DFT results

Ta₂Si (I4/mcm), pressurized to 12 GPa by PBEsol → room-temperature resistivity 32.7 μΩ-cm [expt.: Ta2Si (C16, I4/mcm) at ambient pressure: resistivity 124 μΩ cm]
Zr₂HfCN₂ (I4/mmm) by PBEsol → room-temperature resistivity 12.4 μΩ-cm
D022 TiAl3 (I4/mmm), -0.8% uniaxial strain along [001] by PBEsol → room-temperature resistivity 10.1 μΩ-cm [expt.: TiAl3 (I4/mmm): resistivity 20 μΩ cm (film, approximate value)]
epsilon-HfH₂, ε_biax = +1.6% in the (001) plane by PBEsol → room-temperature resistivity 10.3 μΩ-cm
RuRhAl₂ (P4/mmm) by PBEsol → room-temperature resistivity 4.7 μΩ-cm
TiAgGa2 (P-6m2) by PBEsol → room-temperature resistivity 29.6 μΩ-cm
HfZrCAs (P3m1) by r2SCAN → room-temperature resistivity 110.5 μΩ-cm
AlB2-type ZrB₂, ε_biax = -1.6% in the (112̄0) plane by PBEsol → room-temperature resistivity 4.4 μΩ-cm [expt.: unstrained ZrB2 (P6/mmm): resistivity 9.2 μΩ cm (298 K)]
HfMoC (P3m1) by PBEsol → room-temperature resistivity 113.1 μΩ-cm
NiB (Cmcm) by PBEsol → room-temperature resistivity 10.2 μΩ-cm [expt.: resistivity 50 μΩ cm (295 K)]
rocksalt ScP by PBEsol → room-temperature resistivity 12.1 μΩ-cm
CoCuAl2 (Fm-3m) by PBEsol → room-temperature resistivity 9.9 μΩ-cm
AlB2-type TiB₂, uniaxial [11̄00] strain of +1.2% by PBEsol → room-temperature resistivity 6.7 μΩ-cm [expt.: unstrained TiB2 (P6/mmm): resistivity 9 μΩ cm (298 K, probably sintered sample)]
Hf₂TaC₂N (P3̄m1) by PBEsol → room-temperature resistivity 17.0 μΩ-cm
Ti (Fm-3m) by PBEsol → room-temperature resistivity 36.1 μΩ-cm [expt.: Ti (hexagonal, P63/mmc): resistivity 41.7 μΩ cm]
MgPd₃ (Pm3̄m), fixed LaPd₃ cell by PBEsol → room-temperature resistivity 16.2 μΩ-cm
fluorite-type LaH₂, ε_biax = +0.5% in the (001) plane by PBEsol → room-temperature resistivity 16.4 μΩ-cm [expt.: unstrained LaH2 (Fm-3m): resistivity 30 μΩ cm (295 K)]
C54 TiSi2 (Fddd), +2% biaxial strain in the (001) plane, other dimensions held by PBEsol → room-temperature resistivity 12.8 μΩ-cm [expt.: unstrained TiSi2 (C54, Fddd): resistivity 18 μΩ cm]
face-centered cubic Au, ε_biax = +3% in the (110) plane by PBEsol → room-temperature resistivity 2.9 μΩ-cm [expt.: unstrained Au (Fm-3m): resistivity 2.4 μΩ cm (bulk value)]
TaWMo2 (Fm-3m) by r2SCAN → room-temperature resistivity 4.7 μΩ-cm
Nb₂CSi (P6̄m2) by r2SCAN → room-temperature resistivity 62.5 μΩ-cm
CaSn₂Ge₂ (P3̄m1) by PBEsol → room-temperature resistivity 32.9 μΩ-cm
B2 ScAg (Pm3̄m), pressurized to 7.5 GPa by r2SCAN → room-temperature resistivity 17.4 μΩ-cm
HfVWC₂ (R3m) by PBEsol → room-temperature resistivity 20.3 μΩ-cm